| compound | space group | case | functional | remark | result | measured |
|---|---|---|---|---|---|---|
| TiSiN | I41md | -0.8% biaxial strain in the (001) plane | r2SCAN | doubtful | volume 11.2 Å³/atom | - |
| rhombohedral Ba$_{3}$CaMn$_{4}$O$_{12}$ | R32 | - | PBE+U | - | energy of formation -2.39 eV/atom | - |
| monoclinic BaCaCd$_{4}$Sb$_{4}$ | P2/m | +4.5% [010] uniaxial strain | revPBE | - | calculated band gap 0.00 eV | - |
| hexagonal InTe | P$\bar{6}$m2 | - | PBE+D3(BJ) | - | density 5.721 g/cm³; mean distance to the nearest neighbour 2.825 Å; lattice constant a 4.322 Å; lattice constant c 17.40 Å; mean distance from the Te site to its 3 nearest neighbours 2.861 Å | InTe (I4/mcm): density 6.29 g/cm³ (298 K) |
| trigonal CdZn$_{3}$S$_{3}$Se | P3m1 | (0001) biaxial strain, ε$_{∥}$ = +4.5%, ε$_{⊥}$ = 0 | PBE+D3(BJ) | - | calculated smallest direct gap 1.221 eV | - |
| orthorhombic Y$_{2}$ScNb | Pmm2 | - | PET-OMat-S (machine-learned potential) | - | volume 25.8 Å³/atom | - |
| orthorhombic HfSi | Cmmm | - | PBEsol | - | lowest optical phonon at the zone centre (negative if imaginary) 94.29 cm⁻¹ | - |
| monoclinic In$_{4}$PAs$_{2}$Sb | Cm | under biaxial strain of -0.75% in the (001) plane | PBEsol | - | lattice constant a 14.27 Å; lattice constant b 4.299 Å; lattice constant c 7.554 Å; density 5.536 g/cm³; mean distance to the nearest neighbour 2.603 Å; shortest distance from Sb to its first shell of neighbours 2.746 Å | - |
| ScSbSTe2 | R3m | - | PBE+D3(BJ) | - | volume 26.5 Å³/atom | - |
| orthorhombic NbW | Cmmm | - | PBEsol | - | density of states within about 0.2 eV of the Fermi level 0.656 states/eV per atom; mean Fermi velocity 7.187 10⁵ m/s | - |
| monoclinic Ge$_{2}$Si$_{3}$ | C2/m | (001) biaxial strain, ε$_{∥}$ = +2.4%, ε$_{⊥}$ = 0 | GFN1-xTB (tight binding) | - | hole mass (harmonic mean over directions) 0.218 m_e; energy relative to the unstrained cell 13.68 meV/atom; mean in-plane stress, positive in tension 3.692 GPa | - |
| hexagonal Sr$_{3}$Co$_{3}$Cu$_{5}$Cd$_{4}$ | P6$_{3}$mc | - | PBE | - | net moment 0.22 μB/atom | - |
| trigonal Ba$_{3}$ZrTi$_{2}$O$_{9}$ | P$\bar{3}$m1 | - | rigid-ion Morse (force field) | - | elastic constant C44 80.63 GPa | - |
| Ga2AlPAs2 | Pm | -2% biaxial strain in the (001) plane | PBEsol | - | mean electron mass 0.17 m_e | - |
| orthorhombic Sc$_{2}$InGaN$_{4}$ | Pmm2 | - | GW (G0W0 from PBE) | - | calculated smallest direct gap 2.880 eV | - |
| pyrochlore Cd$_{2}$Sb$_{2}$O$_{7}$ | - | +3% [001] uniaxial strain | PBEsol | doubtful: the differences between the cells may be largely numerical noise or rounding | mean electron mass 0.17 m_e | - |
| monoclinic CrFeB$_{8}$ | P2/m | - | PBE | doubtful | density of states within about 0.2 eV of the Fermi level 0.183 states/eV per atom | - |
| 4H-Ge | - | under biaxial strain of -4.5% in the (0001) plane | PBEsol | - | volume 21.5 Å³/atom | unstrained Ge (Fd-3m): volume 22.63 Å³/atom (298 K, diffraction) |
| orthorhombic Hf$_{3}$Nb$_{4}$ | Fmm2 | -1% [010] uniaxial strain | PBE | - | density of states within about 0.2 eV of the Fermi level 1.560 states/eV per atom; energy relative to the unstrained cell 0.998 meV/atom; uniaxial stress, positive in tension -1.088 GPa | - |
| monoclinic GeHf$_{5}$N$_{8}$ | Pm | - | PBEsol | doubtful | hole mass (harmonic mean over directions) 1.700 m_e | - |
| trigonal Mg$_{5}$ZnO$_{6}$ | P31m | under biaxial strain of +3% in the (10$\bar{1}$0) plane | PET-MAD-S 1.6 (machine-learned potential) | - | volume 12.2 Å³/atom | - |
| ScGaN2 | P4/mmm | - | PBEsol | - | shear modulus (Hill average) 141.6 GPa; Young's modulus (Hill average) 346.5 GPa; elastic constant C11 428.9 GPa; elastic constant C12 70.26 GPa; elastic constant C13 134.2 GPa; elastic constant C33 348.0 GPa | - |
| orthorhombic GeO$_{2}$ | Pccn | - | LAK | - | calculated smallest direct gap 4.043 eV | GeO2 (rutile, P42/mnm): band gap 4.68 eV |
| tetragonal GdAgAl$_{3}$ | I4mm | - | PBEsol | - | net moment 1.41 μB/atom | - |